formula; symmetry; case; experimental value; theory; result
In2SeS; Pmn21; +1.6% biaxial strain in the (001) plane, other dimensions held; -; r2SCAN; effective mass of electrons 0.42 m₀
AlGa2BN4; Cm; -; -; PET-OMAD-S (machine-learned potential); lowest optical phonon frequency at Γ (imaginary shown as negative) 144.8 cm^-1
Cu7Ir; P4/mmm; -; -; SevenNet-l3i5 (machine-learned potential); "Hill-averaged shear modulus GH 43.20 GPa; modulus of elasticity (Hill average) 119.1 GPa; elastic stiffness coefficient c11 190.3 GPa; elastic stiffness coefficient c12 153.8 GPa; elastic stiffness coefficient c13 149.0 GPa; elastic stiffness coefficient c33 187.2 GPa"
CoBaF4; Cmc21; biaxial ε∥ = +0.5%, (001) plane; unstrained CoBaF4 (Cmc21): volume = 15.02 Å³/atom (diffraction); PBEsol; V/N 14.6 Å³/atom